First-principles data

compound; space group; theory; net magnetization [μB/atom]; experiment
Fe2Sc; Fd-3m; GGA-PBEsol; 0.84; Fe2Sc (P63/mmc): net moment 0.967 μB/atom (at 4.2 K, by magnetometry)